First-principles data

LiMg2 in #164 was studied in MEAM (force field), where its bulk modulus B equals 27 GPa.
Fe2Pt3Co3 in P4mm was studied in EAM (force field), where its bulk modulus B equals 195 GPa.
Within PET-OMAD-S (machine-learned potential), AlB5N6 in #156 is found to have a bulk modulus B of 319 GPa.
GaAl2AsSb2 in P3m1 was studied in LDA, where its bulk modulus B equals 61 GPa.
Experiment gives unstrained AlN (Fm-3m) a bulk modulus of 295 GPa (powder, diamond anvil cell equation of state). Within LDA, B1 AlN (keeping the TiN lattice) is found to have a bulk modulus B of 159 GPa.
Experiment gives AsB (F-43m) a bulk modulus of 148 GPa (cubic). zincblende AsB was studied in LDA, where its bulk modulus B equals 148 GPa.
Zr2CoAuSn2 in R3m was studied in MACE-MPA-0 (machine-learned potential), where its bulk modulus B equals 123 GPa.
CoNi4Pt3Si8 in #6 was studied in PET-OMat-S (machine-learned potential), where its bulk modulus B equals 171 GPa.
Co4MoTi in #216 was studied in EAM (force field), where its bulk modulus B equals 166 GPa.
C4Ta3Zr in #47 was studied in PET-OMat-S (machine-learned potential), where its bulk modulus B equals 287 GPa.
Within MACE-MPA-0 (machine-learned potential), CdMgO6Zn4 in #156 is found to have a bulk modulus B of 115 GPa.
omeiite (As2Os) in #58 was studied in PBE, where its bulk modulus B equals 163 GPa.